Formula, Space group, Case, Theory, Remark, Result, observed
BaSrTl2I6, R3, +3% uniaxial strain along [0001], r2SCAN, -, lattice constant a 8.650 Å; lattice constant c 23.43 Å; density 4.577 g/cm³; mean distance to the nearest neighbour 3.360 Å; shortest distance from Tl to its first shell of neighbours 3.502 Å; longest distance from Tl to its first shell of neighbours 3.556 Å, -
monoclinic PdGeS2Se, C2/m, biaxially strained by +0.75% in the (010) plane, r2SCAN+rVV10, -, lattice constant a 14.43 Å; lattice constant b 3.497 Å; lattice constant c 9.433 Å; density 4.714 g/cm³; mean distance to the nearest neighbour 2.286 Å; shortest distance from Se to its first shell of neighbours 2.381 Å, -
monoclinic CrTa4NbSi6, P2/m, -, r2SCAN, doubtful: two programs disagree under PBEsol, lattice constant a 6.204 Å; β of the conventional cell 90.70 °, -
tetragonal RuRh2Al3, P4/mmm, -, r2SCAN, -, lattice constant a 2.980 Å; lattice constant c 8.920 Å; density 8.130 g/cm³; mean distance to the nearest neighbour 2.560 Å, -
tetragonal CoCuIn, I4mm, under 8 GPa, r2SCAN, -, lattice constant a 2.990 Å; lattice constant c 8.843 Å; density 9.970 g/cm³; mean distance to the nearest neighbour 2.512 Å; shortest distance from Cu to its first shell of neighbours 2.459 Å; longest distance from Cu to its first shell of neighbours 3.166 Å, -
trigonal Co3Pt2, P-3m1, biaxially strained by -0.75% in the (0001) plane, PBEsol, -, lattice constant a 2.612 Å; lattice constant c 21.24 Å; density 15.01 g/cm³; mean distance to the nearest neighbour 2.498 Å; shortest distance from Pt to its first shell of neighbours 2.609 Å; longest distance from Pt to its first shell of neighbours 2.891 Å, -
monoclinic Mo5Cu3Ni2, Cm, under 10 GPa, r2SCAN, -, lattice constant a 10.23 Å; lattice constant b 2.543 Å; lattice constant c 9.939 Å; density 10.15 g/cm³; mean distance to the nearest neighbour 2.496 Å; mean distance from the Cu site to its 12 nearest neighbours 2.617 Å, -
tetragonal calcium carbide (CaC2), I4/mmm, biaxially strained by +3% in the (001) plane, PBEsol, -, lattice constant a 3.940 Å; lattice constant c 6.320 Å; density 2.170 g/cm³; mean distance to the nearest neighbour 1.684 Å; shortest distance from C to its first shell of neighbours 1.262 Å; longest distance from C to its first shell of neighbours 1.262 Å, "unstrained CaC2 (CaC2 I, tI6, I4/mmm): a = 3.88, c = 6.37 Å; unstrained CaC2 (I4/mmm): density 2.3 g/cm³"
tetragonal ScIrRh2, P4/mmm, -, r2SCAN, -, lattice constant a 3.911 Å; lattice constant c 3.889 Å; density 12.37 g/cm³; mean distance to the nearest neighbour 2.758 Å, -
monoclinic HfPd2Se6, C2/m, biaxially strained by -1% in the (010) plane, r2SCAN+rVV10, -, lattice constant a 12.10 Å; lattice constant b 3.723 Å; lattice constant c 10.24 Å; density 6.996 g/cm³; mean distance to the nearest neighbour 2.525 Å; shortest distance from Pd to its first shell of neighbours 2.473 Å, -
rhombohedral Sc8ZrN6, R-3, under 1.5 GPa, r2SCAN, -, lattice constant a 5.557 Å; lattice constant c 23.67 Å; density 4.210 g/cm³; mean distance to the nearest neighbour 2.189 Å; shortest distance from Zr to its first shell of neighbours 2.290 Å; longest distance from Zr to its first shell of neighbours 2.290 Å, -
NbIrCo2, Amm2, -, r2SCAN, -, lattice constant a 4.227 Å; lattice constant b 5.345 Å; lattice constant c 9.166 Å; density 12.93 g/cm³; mean distance to the nearest neighbour 2.554 Å; shortest distance from Co to its first shell of neighbours 2.522 Å, -
rhombohedral Na2AgTlF6, R3, -, HSE06, -, lattice constant a 5.871 Å; lattice constant c 15.57 Å; density 5.060 g/cm³; mean distance to the nearest neighbour 2.217 Å; shortest distance from Na to its first shell of neighbours 2.262 Å; longest distance from Na to its first shell of neighbours 2.421 Å, -
Zr4TiTaN6, Amm2, -, r2SCAN, -, lattice constant a 5.444 Å; lattice constant b 3.110 Å; lattice constant c 16.16 Å; density 8.227 g/cm³; mean distance to the nearest neighbour 2.222 Å; shortest distance from Ti to its first shell of neighbours 2.205 Å, -
orthorhombic CrMnAs2, Pmn21, -, PBEsol, -, lattice constant a 3.244 Å; lattice constant b 5.562 Å; lattice constant c 6.110 Å; density 7.736 g/cm³; mean distance to the nearest neighbour 2.358 Å; shortest distance from Cr to its first shell of neighbours 2.357 Å, -
AlSBr, P21/m, -, HSE06+D3, -, lattice constant a 5.787 Å; lattice constant b 3.686 Å; lattice constant c 7.915 Å; density 2.733 g/cm³; mean distance to the nearest neighbour 2.254 Å; β of the conventional cell 90.50 °, -
cubic ordered NiSi0.5Ge0.5, Fm-3m, under 8 GPa, r2SCAN, -, lattice constant a 5.657 Å; density 8.002 g/cm³; mean distance to the nearest neighbour 2.450 Å; shortest distance from Si to its first shell of neighbours 2.450 Å; longest distance from Si to its first shell of neighbours 2.450 Å; change in volume -4.127 %, -
monoclinic WV2MoSe8, Cm, -, r2SCAN+D3(BJ), -, lattice constant a 12.83 Å; lattice constant b 3.308 Å; lattice constant c 11.46 Å; density 7.003 g/cm³; mean distance to the nearest neighbour 2.479 Å; β of the conventional cell 98.73 °, -
monoclinic CoPtSi2, P21, -, r2SCAN, -, lattice constant a 4.523 Å; lattice constant b 4.640 Å; lattice constant c 4.774 Å; density 10.29 g/cm³; mean distance to the nearest neighbour 2.340 Å; β of the conventional cell 91.31 °, -
trigonal K2BaMnV2O8, P-3m1, biaxially strained by +1% in the (11-20) plane, r2SCAN, -, lattice constant a 5.728 Å; lattice constant c 7.431 Å; density 3.968 g/cm³; mean distance to the nearest neighbour 1.953 Å; shortest distance from V to its first shell of neighbours 1.684 Å; longest distance from V to its first shell of neighbours 1.735 Å, "unstrained K2BaMnV2O8 (P-3m1): a = 5.734, c = 7.386 Å (293 K, diffraction)"
orthorhombic Ir5Ni, Amm2, under 4 GPa, r2SCAN, -, lattice constant a 4.351 Å; lattice constant b 2.709 Å; lattice constant c 13.90 Å; density 20.66 g/cm³; mean distance to the nearest neighbour 2.638 Å; shortest distance from Ir to its first shell of neighbours 2.617 Å, -
L10 VRh, -, under 3 GPa, r2SCAN, -, lattice constant a 2.708 Å; lattice constant c 3.611 Å; density 9.646 g/cm³; mean distance to the nearest neighbour 2.632 Å; shortest distance from V to its first shell of neighbours 2.632 Å; longest distance from V to its first shell of neighbours 2.708 Å, "VRh (P4/mmm) at ambient pressure: a = 2.749, c = 3.595 Å (diffraction)"
orthorhombic Sc5Sb4S, Immm, -, r2SCAN, -, lattice constant a 4.046 Å; lattice constant b 5.798 Å; lattice constant c 20.46 Å; density 5.146 g/cm³; mean distance to the nearest neighbour 2.844 Å; shortest distance from Sb to its first shell of neighbours 2.873 Å, -
mu-Ta7Co6, -, under 3 GPa, r2SCAN, -, lattice constant a 4.915 Å; lattice constant c 25.94 Å; density 14.88 g/cm³; mean distance to the nearest neighbour 2.529 Å; shortest distance from Co to its first shell of neighbours 2.400 Å; longest distance from Co to its first shell of neighbours 2.993 Å, -
rhombohedral Bi2RuAlO6, R-3, biaxially strained by +1% in the (0001) plane, r2SCAN, -, lattice constant a 5.668 Å; lattice constant c 12.76 Å; density 9.011 g/cm³; mean distance to the nearest neighbour 2.031 Å; shortest distance from Bi to its first shell of neighbours 2.386 Å; longest distance from Bi to its first shell of neighbours 2.419 Å, -
CuCNS, P63mc, -2.4% uniaxial strain along [1-100], PBEsol, -, lattice constant a 3.708 Å; lattice constant c 10.88 Å; density 3.061 g/cm³; mean distance to the nearest neighbour 1.468 Å; shortest distance from N to its first shell of neighbours 1.175 Å; longest distance from N to its first shell of neighbours 1.175 Å, "unstrained CuCNS (β, 2H, P63mc): a = 3.856, c = 10.97 Å (single crystal, X-ray diffraction); unstrained CuCNS (phase not stated): density 2.84 g/cm³"
orthorhombic BaPtNiAl5, Imm2, -, r2SCAN, -, lattice constant a 4.129 Å; lattice constant b 7.202 Å; lattice constant c 10.30 Å; density 5.701 g/cm³; mean distance to the nearest neighbour 2.541 Å, -
RuPt3Al4, P4/mmm, -, r2SCAN, -, lattice constant a 4.110 Å; lattice constant c 6.639 Å; density 11.76 g/cm³; mean distance to the nearest neighbour 2.624 Å, -
hexagonal ScV2, P6/mmm, biaxially strained by +3% in the (0001) plane, r2SCAN, -, lattice constant a 4.657 Å; lattice constant c 2.720 Å; density 4.773 g/cm³; mean distance to the nearest neighbour 2.699 Å; shortest distance from V to its first shell of neighbours 2.689 Å; longest distance from V to its first shell of neighbours 3.013 Å, -
Ba2MgAs2, Ibam, -, HSE06, -, lattice constant a 7.163 Å; lattice constant b 13.43 Å; lattice constant c 6.640 Å; density 4.666 g/cm³; mean distance to the nearest neighbour 2.948 Å, -
orthorhombic CaAuIn, Pnma, under 3 GPa, r2SCAN, -, lattice constant a 7.246 Å; lattice constant b 4.568 Å; lattice constant c 8.326 Å; density 8.480 g/cm³; mean distance to the nearest neighbour 2.867 Å; shortest distance from In to its first shell of neighbours 2.758 Å, "CaAuIn (Pnma): a = 7.382, b = 4.594, c = 8.394 Å (diffraction, on the paper's own axes)"
Cu2SiSe4, I-42m, -, r2SCAN, -, lattice constant a 5.434 Å; lattice constant c 10.46 Å; density 5.066 g/cm³; mean distance to the nearest neighbour 2.313 Å; shortest distance from Si to its first shell of neighbours 2.290 Å; longest distance from Si to its first shell of neighbours 2.290 Å, -